Task: estimate the PBE0 result for LiGaS2 (space group Pna21, orthorhombic).
Answer: calculated least direct gap 4.94 eV
In experiments on LiGaS2 (Pna21), the optical gap is 4.02 eV (at 80 K, from a Tauc plot of absorption, on a single crystal).

Q: What does PBE0 give for Na2SO3 (space group P-3, trigonal)?
A: The calculated least direct gap is 7.49 eV.

Task: estimate the GGA-PBEsol result for columbite-(Mn) (MnNb2O6).
Answer: calculated least direct gap 1.27 eV

Q: What does G₀W₀@HSE06 give for zinc-blende InSb (space group F-43m, cubic) (using the r2SCAN-rVV10 relaxed structure)?
A: The calculated least direct gap is 0.36 eV.
In experiments on it, the band gap is 0.18 eV (cubic, 300 K).

Q: What does r2SCAN+D3 give for Tl4Nb2S11 (space group P-1, triclinic)?
A: The calculated least direct gap is 1.38 eV.

Task: estimate the AM05 result for calcite-type FeBO3 (space group R-3c, rhombohedral).
Answer: calculated least direct gap 0.66 eV

Q: What does CAM-B3LYP give for Ba5Nb4O15 (space group P-3m1) (on the r2SCAN structure)?
A: The calculated least direct gap is 7.29 eV.
In the lab, it shows a smallest direct gap of 3.9 eV (powder, diffuse reflectance).

Q: What does DD-RSH-CAM with spin-orbit coupling give for HgCl2 (space group Pnma, orthorhombic) (using the r2SCAN-rVV10 relaxed structure)?
A: The calculated least direct gap is 5.53 eV.
Measurements on it find a band gap of 4.4 eV.

Task: estimate the HSE06, corrected for spin-orbit coupling result for Ba2V2Te2O11 (space group P21/m, monoclinic).
Answer: calculated least direct gap 4.70 eV

Q: What does QSGW give for NbS2Cl2 (space group C2/m) (on the r2SCAN+rVV10 structure)?
A: The calculated least direct gap is 3.38 eV.

Q: What does PBE0 give for KFeO2 (space group Pbca, orthorhombic)?
A: The calculated least direct gap is 5.54 eV.

Task: estimate the B3LYP result for Ag2VI3O11 (space group Pbca) (on the r2SCAN+rVV10 structure).
Answer: calculated least direct gap 2.38 eV